DFT results

crystal; space group; functional; atomic volume [Å^3/atom]; lab value
ε-Ag₃Sn; Pmmn, No. 59; r2SCAN; 18.8; volume = 18.49 Å³/atom (diffraction)
LiBaAl₃N₄; P4₂/m, No. 84; r2SCAN; 12.1; -
InGaS₃; P31c, No. 159; r²SCAN+rVV10; 22.8; -
LiCuSc2Se4; P21/m; r2SCAN; 21.1; -
Cs2LiPO4; Pnma; r2SCAN; 18.0; -
CaZr₈Mo₄Sn₃B₂₀; P-3m1, No. 164; r2SCAN; 12.2; -
BeSiO₃; Cc, No. 9; r2SCAN; 10.5; -
AgCd4Sc(BF4)4F12; P-1; HSEsol; 14.3; -
BaSc₄Ru₄; Pmmn, No. 59; r2SCAN; 20.4; -
Au₂InBi₂; P6₃/mmc, No. 194; r²SCAN+rVV10; 25.8; -
Zr₂(OH)₂C; R-3m, No. 166; r²SCAN+D4; 10.3; -
ThMg₂TlP₂N; P4/nmm, No. 129; r²SCAN+rVV10; 21.2; -